DFT results

With RPBE+U, we obtain for tetragonal barium titanium oxide (space group #99) a computed smallest valence-to-conduction band gap at the same k-point of 2.927 eV. As measured, BaTiO3 (P4mm) has a smallest direct gap of 3.05 eV (tetragonal, single crystal, 298 K, from k^2 extrapolation, optical absorption edge). With DFT (PBEsol), we obtain for CuNi<sub>3</sub> (space group #221) (at 4 GPa) a computed band-gap energy of 0.0 eV. Calculations on Ru<sub>3</sub>Ir (space group #164) (-2% biaxial strain in the (11-20) plane) with vdW-DF-cx yield a computed band-gap energy of 0.0 eV. With SevenNet-0 (machine-learned potential), we obtain for MgCo<sub>3</sub>O<sub>4</sub> (space group #8) (remark: without LO-TO splitting) a highest Γ-point phonon frequency of 493 cm⁻¹. Calculations on manganese diboride (MnB<sub>2</sub>) (space group #191) (+4.5% shear strain between [11-20] and [0001]) with MACE-MPA-0 (machine-learned potential) (remark: not the ground state) yield an E<sub>strained</sub> − E<sub>unstrained</sub> of 8.659 meV per atom and a stress in shear of 8.593 GPa. With DFT (PBEsol), we obtain for ordered InP<sub>0.5</sub>As<sub>0.5</sub> (space group #122) (+0.5% uniaxial strain along [001]) an E<sub>strained</sub> − E<sub>unstrained</sub> of 0.110 meV per atom and a tension-positive uniaxial stress of 0.264 GPa. Calculations on rhombohedral germanium monoselenide (space group #160) (at 2 GPa) with PET-OMat-S (machine-learned potential) yield a H − H<sub>B1</sub> of -12.74 meV per atom. With DFT (PBE), we obtain for BaMgFeH<sub>6</sub> (space group #216) an atomic volume of 11 Å³ per atom. With PET-OMAD-S (machine-learned potential), we obtain for ordered Si<sub>0.5</sub>Sn<sub>0.5</sub> (space group #119) (at 6 GPa) an atomic volume of 20 Å³ per atom. With DFT (LDA), we obtain for PtPdNi<sub>2</sub>Si<sub>4</sub> (space group #6) (-1.6% biaxial strain in the (001) plane) an atomic volume of 13 Å³ per atom. With PET-MAD-S 1.6 (machine-learned potential), we obtain for CaOsO3 (space group I4/mcm) (+1.5% uniaxial strain along [110]) an atomic volume of 12 Å³ per atom. Calculations on zinc telluride (ZnTe) with DFT (PBEsol) yield a computed smallest valence-to-conduction band gap at the same k-point of 1.236 eV. As measured, ZnTe (F-43m) has a band gap of 2.2 eV (approximate). With hybrid DFT (HSE06), we obtain for a 2D form of ordered InTe<sub>0.5</sub>Se<sub>0.5</sub> (remark: doubtful) a VBM depth below vacuum of 6.1 eV. Calculations on ordered GaTe<sub>0.375</sub>Se<sub>0.375</sub>S<sub>0.25</sub> (space group #156) with HSE06@PBE yield a computed smallest valence-to-conduction band gap at the same k-point of 0.714 eV. Calculations on YScN<sub>2</sub> (space group #123) (+0.8% uniaxial strain along [110]) with PBE0 yield a computed smallest valence-to-conduction band gap at the same k-point of 1.699 eV. Calculations on Heusler Co2MnGa (space group Fm-3m) (at 4 GPa) with DFT (PBE) yield a density of states N(E) averaged over approximately E<sub>F</sub> ± 0.2 eV of 0.559 states/eV per atom, a mean Fermi velocity ⟨v<sub>F</sub>⟩ of 2.064 10⁵ m/s, a spin polarization near the Fermi level of 72.09 % and a largest atomic spin magnetic moment of 2.621 μ_B. Measurements on Co2MnGa (L21, Fm-3m) at ambient pressure find an ordered moment of 3 μB (for Mn). With DFT (r2SCAN), we obtain for nickel orthogermanate (Ni<sub>2</sub>GeO<sub>4</sub>) (space group #227) (+0.75% biaxial strain in the (001) plane) an atomic volume of 10 Å³ per atom. Calculations on a 2D form of bismuth(III) telluride (Bi<sub>2</sub>Te<sub>3</sub>) (+1% biaxial strain in its plane) with DFT (r2SCAN) yield a VBM depth below vacuum of 5.6 eV. Calculations on LaNbO4 (space group P2/c) (on the lattice of YNbO4) with HSEsol yield a computed band-gap energy of 5.0 eV. In the lab, unstrained LaNbO4 (monoclinic fergusonite, C2/c) shows a band gap of 4.35 eV (powder, UV-vis diffuse reflectance). With PET-OMat-S (machine-learned potential), we obtain for CoCuInAl (space group P4mm) an atomic volume of 14 Å³ per atom. Calculations on Nb<sub>2</sub>TiVSe<sub>8</sub> (space group #12) (+1.5% biaxial strain in the (001) plane, other dimensions held) with DFT (r2SCAN) yield a magnetic moment per atom of 0.2 μ_B/atom. With DFT (LDA), we obtain for SrCo2 (space group Fd-3m) a bulk modulus B of 89 GPa. Calculations on PtCu<sub>2</sub>Al (space group #160) with DFT (LDA) (remark: doubtful: it includes the strain energy of another functional's geometry) yield an E<sub>f</sub> of -0.4 eV/atom. Calculations on Zr4WC5 (space group R-3m) (-1.2% uniaxial strain along [0001]) with DFT (PBEsol) yield a density of states N(E) averaged over approximately E<sub>F</sub> ± 0.2 eV of 0.235 states/eV per atom, an E<sub>strained</sub> − E<sub>unstrained</sub> of 2.279 meV per atom and a tension-positive uniaxial stress of -4.840 GPa.